Simulation summary

compound & space group & system & theory & remark & result & experiment \\
\hline
orthorhombic ordered Zr0.5Ti0.5Si & #31 & - & DFT-PBEsol & - & density of states within about 0.2 eV of the Fermi energy 0.290 states/eV per atom & - \\
trigonal TiSSe & #156 & - & DFT-r2SCAN & - & density of states within about 0.2 eV of the Fermi energy 0.177 states/eV per atom; average vF 3.554 10⁵ m/s & - \\
orthorhombic Ti2W5 & #69 & +2% uniaxial strain along [100], other dimensions held & DFT-PBEsol & - & density of states within about 0.2 eV of the Fermi energy 0.864 states/eV per atom; elastic strain energy 7.715 meV/atom; uniaxial stress (+ tensile, − compressive) 7.894 GPa & - \\
rhombohedral Ti3C2 & #160 & - & DFT-PBE & doubtful & density of states within about 0.2 eV of the Fermi energy 0.462 states/eV per atom & - \\
CaVO3 & Pm-3m & on the lattice of CaSnO3 & revPBE & - & density of states within about 0.2 eV of the Fermi energy 0.394 states/eV per atom; spin polarization around the Fermi energy 91.53 %; maximum spin magnetic moment on a single atom 0.916 Bohr magnetons & - \\
trigonal Pt3Se4Te2 & #164 & P-3m1 order with 33% unlike pairs & r²SCAN+rVV10 & doubtful & density of states within about 0.2 eV of the Fermi energy 0.313 states/eV per atom & - \\
orthorhombic BaSrRu2O6 & #44 & - & WC & - & density of states within about 0.2 eV of the Fermi energy 0.515 states/eV per atom; spin polarization around the Fermi energy -6.21 %; maximum spin magnetic moment on a single atom 1.059 Bohr magnetons & - \\
ordered ReS1.5Se0.5 & - & 2D sheet & DFT-PBE & - & density of states within about 0.2 eV of the Fermi energy 0.287 states/eV per atom & - \\
trigonal HfTiNbN3 & #156 & -0.8% biaxial strain in the (0001) plane & optB88-vdW & - & density of states within about 0.2 eV of the Fermi energy 0.415 states/eV per atom; elastic strain energy 1.921 meV/atom; average in-plane stress (σxx + σyy)/2 (tensile > 0) -3.517 GPa & - \\
rhombohedral HfSiCN & #160 & - & DFT (LDA) & - & density of states within about 0.2 eV of the Fermi energy 0.254 states/eV per atom; average vF 6.519 10⁵ m/s & - \\
tetragonal MnFeCo3Ni3 & #115 & -2% biaxial strain in the (001) plane & DFT-r2SCAN & - & density of states within about 0.2 eV of the Fermi energy 0.561 states/eV per atom; spin polarization around the Fermi energy -44.24 %; maximum spin magnetic moment on a single atom 3.572 Bohr magnetons; elastic strain energy 8.403 meV/atom; average in-plane stress (σxx + σyy)/2 (tensile > 0) -6.301 GPa & - \\
hexagonal cesium antimonide & #194 & - & DFT-PBE & doubtful & density of states within about 0.2 eV of the Fermi energy 0.269 states/eV per atom & - \\
W3Ag & P2/m & +3% biaxial strain in the (010) plane, other dimensions held & AM05 & - & density of states within about 0.2 eV of the Fermi energy 0.712 states/eV per atom; elastic strain energy 51.28 meV/atom; average in-plane stress (σxx + σyy)/2 (tensile > 0) 15.82 GPa & - \\
cubic Co3TlN & #221 & - & DFT-PBEsol & - & density of states within about 0.2 eV of the Fermi energy 0.705 states/eV per atom; spin polarization around the Fermi energy -40.74 %; maximum spin magnetic moment on a single atom 0.963 Bohr magnetons & - \\
tetragonal Sr2TiVO6 & #123 & +0.8% biaxial strain in the (100) plane & DFT-PBE & - & density of states within about 0.2 eV of the Fermi energy 0.249 states/eV per atom; spin polarization around the Fermi energy 75.83 %; maximum spin magnetic moment on a single atom 0.827 Bohr magnetons; elastic strain energy 1.515 meV/atom; average in-plane stress (σxx + σyy)/2 (tensile > 0) 2.761 GPa & - \\
cubic niobium carbide & - & on the lattice of NbN & DFT-PBE & - & density of states within about 0.2 eV of the Fermi energy 0.355 states/eV per atom; average vF 8.306 10⁵ m/s & - \\
cubic rhodium & #225 & - & optB88-vdW & - & density of states within about 0.2 eV of the Fermi energy 1.374 states/eV per atom; average vF 5.862 10⁵ m/s; polycrystalline shear modulus in the Voigt-Reuss-Hill approximation 148.9 GPa; Hill Young's modulus EH 375.1 GPa; elastic modulus C11 409.8 GPa; elastic modulus C12 184.6 GPa & shear modulus 153 GPa, Young's modulus 378.93 GPa (A1), C11 412.6 GPa (single crystal, 300 K), C12 194 GPa (single crystal) \\
trigonal Mo2Ru2CN3 & #156 & at 8 GPa & LAK & - & density of states within about 0.2 eV of the Fermi energy 0.782 states/eV per atom & - \\
rhombohedral GeBiSbTe4 & #160 & - & rev-vdW-DF2 & doubtful & density of states within about 0.2 eV of the Fermi energy 0.150 states/eV per atom & - \\
monoclinic tricobalt tetraselenide & #12 & - & DFT-PBEsol & - & density of states within about 0.2 eV of the Fermi energy 0.794 states/eV per atom; spin polarization around the Fermi energy -9.60 %; maximum spin magnetic moment on a single atom 0.162 Bohr magnetons & - \\
trigonal TaMoS3Se & #156 & -1% uniaxial strain along [1-100] & rev-vdW-DF2 & - & density of states within about 0.2 eV of the Fermi energy 0.432 states/eV per atom; elastic strain energy 1.129 meV/atom; uniaxial stress (+ tensile, − compressive) -1.756 GPa & - \\
tetragonal TiCoGa5 & #123 & -2% uniaxial strain along [001] & rev-vdW-DF2 & - & density of states within about 0.2 eV of the Fermi energy 0.436 states/eV per atom; elastic strain energy 2.796 meV/atom; uniaxial stress (+ tensile, − compressive) -2.717 GPa & - \\
orthorhombic Fe2RuPd & #47 & on the lattice of Fe2CoPd & DFT (LDA) & - & density of states within about 0.2 eV of the Fermi energy 1.292 states/eV per atom; average vF 2.560 10⁵ m/s; spin polarization around the Fermi energy 0.73 %; maximum spin magnetic moment on a single atom 1.789 Bohr magnetons & - \\
monoclinic ordered Hf0.25Zr0.75Si & #6 & - & DFT-r2SCAN & - & density of states within about 0.2 eV of the Fermi energy 0.220 states/eV per atom & - \\